First-principles data

Crystal, Symmetry, Case, Method, Result, experiment
Al₃B₂As₅, Imm2, -, r²SCANh, computed VBM–CBM gap 1.38 eV, -
ilmenite-type CaPbO₃, -, -, SevenNet-0 (machine-learned potential), enthalpy of formation -1.83 eV per atom, -
Zr₂PdCu₃Al₂, P3m1, -, MACE-MPA-0 (machine-learned potential), average volume per atom 16.1 Å³ per atom, -
SrCdWMoO8, I-4, -, DFT-r2SCAN, me* 1.05 m_e, -
AgBiOSe, P4/nmm, -, DFT (LDA), "c33 107.2 GPa; c44 37.20 GPa; ν (Hill average) 0.309; polycrystalline longitudinal elastic wave velocity vl 3.876 km s⁻¹; speed of sound (shear waves, polycrystal) 2.038 km s⁻¹; ΘD (elastic) 257.4 K", -
HfNb₂Mo, P4/mmm, under +4.5% shear between [001] and [100], rMS-RPBEl, average DOS within approximately ±0.2 eV of the Fermi level 1.186 states/eV per atom; ⟨vF⟩ 4.292 10⁵ m/s; E_strained − E_unstrained 4.551 meV atom⁻¹; shear component of the stress tensor 1.905 GPa, -
CsTlK2I4, P2/m, -, DFT-PBEsol, enthalpy of formation -1.41 eV per atom, -
MgSiO₃ post-perovskite, -, under uniaxial strain of -1% in the [010] direction, PET-OMat-S+D3(BJ) (machine-learned potential), average volume per atom 8.1 Å³ per atom, unstrained MgSiO3 (Pbca): volume 10.41 Å³/atom (diffraction)